Calculated properties

ordered Ga₁.₅Al₁.₅P₂N (P3m1, #156) (-2.4% biaxial strain in the (11-20) plane) was studied in PET-OMat-S+D3(BJ) (machine-learned potential), where its volume equals 16.2 Å³/atom.
Al4 Ca1 Sc1 (Pmma, #51) was studied in DFT (LDA) (remark: doubtful: it includes the strain energy of another functional's geometry), where its energy of formation equals -0.42 eV/atom.
Within DFT-HSE06, As2 Sc3 Te1 (P-3m1, #164) (remark: doubtful: it includes the strain energy of another functional's geometry) is found to have an energy of formation of -1.56 eV/atom.
ordered W₀.₅Mo₀.₅O₃ (R3m, #160) (-1.5% biaxial strain in the (0001) plane) was studied in DFT-r2SCAN, where its energy relative to the unstrained cell equals 5.184 meV/atom and its mean in-plane stress, positive in tension equals -3.744 GPa.
Y2ZrO3 (P-3m1) was studied in optB86b-vdW (remark: doubtful: it includes the strain energy of another functional's geometry), where its energy of formation equals -2.90 eV/atom.
Within DFT-HSE06, ordered Cd₀.₈Hg₀.₂S₀.₈Te₀.₂ (Cm, #8) (+0.8% biaxial strain in the (001) plane) is found to have a calculated band gap of 1.04 eV.
Sb2STe2 (P2/m) was studied in HSE06+D3, where its shortest distance from Sb to its first shell of neighbours equals 2.615 Å and its longest distance from Sb to its first shell of neighbours equals 3.212 Å.
ordered In₀.₅Ga₀.₅Sb (P4/mmm, #123) (+2% uniaxial strain along [110]) was studied in DFT (LDA), where its calculated band gap equals 0.00 eV. When unstrained In0.5Ga0.5Sb (alloy, F-43m) is measured, the band gap is 0.43 eV.
Within rVV10, C2 F6 Hg2 O6 S2 (P-1, #2) (at 6 GPa) (remark: doubtful: the cell isn't fully relaxed) is found to have a volume of 12.1 Å³/atom. In experiments on C2 F6 Hg2 O6 S2 (P-1) at ambient pressure, the volume is 15.53 Å³/atom (diffraction).
In4AlN3Sb2 (Cm) was studied in r2SCAN+SOC, where its calculated band gap equals 0.00 eV.
Within DFT-r2SCAN, LaIr3Ni2 (P6/mmm) is found to have a lattice constant a of 5.279 Å, a lattice constant c of 4.039 Å, a density of 14.19 g/cm³ and a mean distance to the nearest neighbour of 2.616 Å.
Within WC, Sb1 Te2 (C2/m, #12) is found to have a density of states within about 0.2 eV of the Fermi level of 0.472 states/eV per atom.